DFT results

Task: estimate the r2SCAN+D3(BJ)-ATM result for a neutral tellurium vacancy (site 2 of 4) in a sheet of Mo₃WSe₄Te₄ (72 atoms per supercell) (remark: doubtful).
Answer: EA 4.60 eV

Q: What does AM05 give for Zr4AlIn (Amm2)?
A: The calculated band gap is 0.00 eV.

Q: What does r²SCAN give for the (110) surface of Sc5ZrIn4 (P4/mmm) (4.6 Å film)?
A: The average nearest-neighbour interatomic distance is 3.016 Å, the film thickness (nucleus to nucleus) is 2.554 Å and the min. internuclear distance is 2.934 Å.

Task: estimate the MS-PBEl result for the (110) SnTe₃ surface (P4/mmm) (18.9 Å thick layer) (remark: doubtful).
Answer: electron work function 4.28 eV

Q: What does HSE give for the (100) surface of BeCd3Te4 (I-42m) (15.7 Å film)?
A: The ionisation energy is 5.94 eV.

Task: estimate the r²SCAN result for germanium replacing copper in CuCa₂O₃ (Immm) (substituted fraction x = 1/5).
Answer: unit-cell edge length a 3.281 Å, lattice parameter b 3.739 Å, lattice parameter c 12.24 Å, mean dopant-site bond length (CN = 4) 1.952 Å and volume change per atom 0.993 %

Task: estimate the GGA-PBEsol result for TiNa₂TeO₆ (R-3).
Answer: calculated direct gap E_g,dir 2.125 eV

Q: What does GGA-PBEsol give for Nb substituting for Sc in ScAg2Sb (P4/mmm) (1 in 8)?
A: The energy of substitution is 1.91 eV.

Q: What does rev-vdW-DF2 give for the (110) GaRuZrSc surface (P4mm) (9.2 Å thick layer)?
A: The electron work function is 4.31 eV.

Q: What does HSE give for a neutral nickel vacancy in Pb₃NiY₅ (P6₃/mcm) (vs. pure elements, 36 atoms/cell) (remark: doubtful: it includes the strain energy of another functional's geometry)?
A: The E_f is 0.17 eV.

Q: What does HSE give for gallium replacing indium (site 1 of 3) in In₃ScS₆ (R3) (substituted fraction x = 1/12)?
A: The calculated widest DOS gap near the Fermi level E_F is 2.319 eV and the calculated HOMO-LUMO gap is 2.319 eV.

Q: What does vdW-DF3-opt1 give for HfZnN₂ (R-3m)?
A: The calculated direct gap E_g,dir is 2.063 eV.

Q: What does GGA-PBEsol give for the (110) Ga₂IrSc surface (Cmcm) (7.7 Å thick layer)?
A: The γ_surf is 1.89 J/m2.

Task: estimate the GGA-PBEsol result for the (001) Ga₂GeO₅ surface (Cmcm) (14.4 Å thick layer).
Answer: EA 4.60 eV

Task: estimate the vdW-DF2 result for the (010) surface of Ta3WMo (C2/m) (9.1 Å film) (remark: doubtful: it includes the strain energy of another functional's geometry).
Answer: γ_surf 2.22 J/m2

Task: estimate the r2SCAN+SOC result for the (10-10) surface of Pt2Pd7 (P-62m) (6.6 Å film).
Answer: electron work function 5.42 eV

Q: What does HSE give for a (100) thin film of Ga₂V₃ (~10 Å thick, outermost Ga replaced by In)?
A: The electron work function is 4.40 eV.

When AlAs (F-43m) is measured, the formation enthalpy is -120 kJ/mol (298 K, thermochemical tables).
Task: estimate the PBEsol+SOC result for B3 AlAs (remark: doubtful: it includes the strain energy of another functional's geometry).
Answer: E_f -0.43 eV/atom

Q: What does r²SCAN give for the (001) SrSeO₃ surface (P2₁/m) (12.5 Å thick layer)?
A: The γ_surf is 0.33 J/m2.

Task: estimate the HSE result for the (100) surface of GaAl4As3Sb2 (I-4m2) (6.2 Å film).
Answer: average nearest-neighbour interatomic distance 2.500 Å, film thickness (nucleus to nucleus) 4.847 Å and min. internuclear distance 2.451 Å

Q: What does HSE give for a neutral Cs vacancy in Cs2GeAs2 (Ibam) (30-atom cell) (remark: doubtful: the moment doesn't fit the electron count, so bands are partly filled on this k-mesh)?
A: The calculated widest DOS gap near the Fermi level E_F is 1.464 eV, the calculated HOMO-LUMO gap is 0.000 eV, the total spin moment per cell is 0.500 μB and the maximum site-projected spin moment is 0.083 μB.

Task: estimate the GGA-PBEsol result for phosphorus replacing selenium in Tl₂Pd₃Se₂ (R-3m) (substituted fraction x = 1/8).
Answer: near-Fermi-level density of states (DOS, window half-width ≈ 0.4 eV) 0.469 states/eV per atom

Task: estimate the r2SCANh result for a neutral selenium vacancy (site 1 of 4) in LaKGeSe₄ (P2₁) (28 atoms per supercell).
Answer: calculated widest DOS gap near the Fermi level E_F 2.539 eV and calculated HOMO-LUMO gap 2.539 eV

Task: estimate the HISS result for the (001) Ti₃SiC surface (Pnma) (11.8 Å thick layer).
Answer: near-Fermi-level density of states (DOS, window half-width ≈ 0.2 eV) 0.486 states/eV per atom

Task: estimate the HSE12s result for the (100) RuHf₂Si₂ surface (P4/mbm) (18.8 Å thick layer) (remark: doubtful: it includes the strain energy of another functional's geometry).
Answer: γ_surf 2.58 J/m2

Q: What does rev-vdW-DF2 give for ordered In₀.₅Ga₂.₅S₄ (P2/m)?
A: The E_f is -0.64 eV/atom.

Task: estimate the LDA result for bismuth replacing tin in SnPb₂Se₂Te (P3m1) (substituted fraction x = 1/4) (remark: doubtful: it includes the strain energy of another functional's geometry).
Answer: energy of substitution 0.56 eV

Task: estimate the HSE result for manganese replacing iron in Ga₂Co₃Fe (P4/mmm) (substituted fraction x = 1/4).
Answer: maximum site-projected spin moment 3.607 μB

Task: estimate the r²SCAN result for Ti substituting for Cr in a sheet of CrI3 (1 in 8).
Answer: ionisation energy 5.40 eV

Task: estimate the GGA-PBEsol result for AlBaLiF₆ (P312).
Answer: Voigt–Reuss–Hill shear modulus 25.51 GPa, VRH Young's modulus 66.73 GPa, elastic stiffness constant C11 88.36 GPa, elastic stiffness constant C12 36.75 GPa and elastic stiffness constant C13 43.40 GPa

Task: estimate the DD-r2SCANH result for a neutral oxygen interstitial defect in ordered Sc₀.₂₅Al₀.₇₅N (Amm2) (64 atoms per supercell).
Answer: calculated widest DOS gap near the Fermi level E_F 4.612 eV and calculated HOMO-LUMO gap 4.612 eV

Q: What does SevenNet-l3i5 (machine-learned potential) give for Ga₂NbTa₂ (P4/mbm) (remark: without LO-TO splitting)?
A: The highest optical phonon frequency at Γ is 297 cm^-1.